Crystal & Space group & System & Theory & Remark & Result & measured \\
\hline
MgZn$_{5}$STe$_{5}$ & P3m1 & with the lattice vectors of CdZn$_{5}$STe$_{5}$ & r2SCAN & - & G$_{Hill}$ 21.50 GPa; Hill Young's modulus E$_{H}$ 56.06 GPa; elastic stiffness constant C$_{11}$ 76.90 GPa; elastic stiffness constant C$_{12}$ 34.91 GPa; elastic stiffness constant C$_{13}$ 26.70 GPa & - \\
CsCl-type LiAu & - & - & PBE & - & volume 15.3 Å³/atom & - \\
ordered Hf$_{0.25}$Ti$_{0.75}$Si & Pm & (001) biaxial strain, ε = +2% & MACE-MPA-0 (machine-learned potential) & - & volume 15.7 Å³/atom & - \\
YSc$_{2}$InN$_{4}$ & R$\bar{3}$m & -2.4% axial strain in the [0001] direction & PBEsol & without LO-TO splitting & top zone-centre optical mode 615 cm⁻¹ & - \\
ordered Sn$_{0.5}$Ge$_{0.5}$Se$_{2}$ & I$\bar{4}$ & (001) biaxial strain, ε = -0.75% & MS2 & - & hole effective mass m$_{h}$* harmonically averaged over directions 0.512 m_0; strain energy 0.155 meV atom⁻¹; average in-plane stress (tensile positive) -0.071 GPa & - \\
NbWSe$_{4}$ & P$\bar{6}$m2 & with the lattice vectors of NbWS$_{4}$ & vdW-DF-cx & - & density of states within about 0.2 eV of the Fermi energy 0.468 states/eV per atom & - \\
La$_{2}$FeAlO$_{6}$ & Pmmm & - & vdW-DF-C09 & doubtful: it includes the strain energy of another functional's geometry & heat of formation -3.17 eV per atom & - \\
Er3Fe2Ge3 & Cmcm & - & PBE & - & a-axis lattice constant 4.157 Å; length of lattice vector b 10.59 Å; lattice parameter c 13.76 Å & - \\
ordered LiCa$_{2}$Hg$_{0.5}$Cd$_{0.5}$ & R$\bar{3}$m & - & PBEsol & - & a-axis lattice constant 5.360 Å; lattice parameter c 26.30 Å; crystal density 3.709 g/cm^3; average nearest-neighbour interatomic distance 3.260 Å & - \\
cubic NbC & - & - & PBE & - & volume 11.2 Å³/atom & volume = 11.16 Å³/atom (diffraction) \\
PrBi2O4I & P4/mmm & +0.5% uniaxial strain along [100] & PBEsol & - & volume 18.5 Å³/atom & unstrained PrBi2O4I (P4/mmm): volume = 18.94 Å³/atom (diffraction) \\
ZrTiO4 & I-4m2 & +1.6% biaxial strain in the (001) plane & PET-OMAD-S (machine-learned potential) & - & volume 12.9 Å³/atom & - \\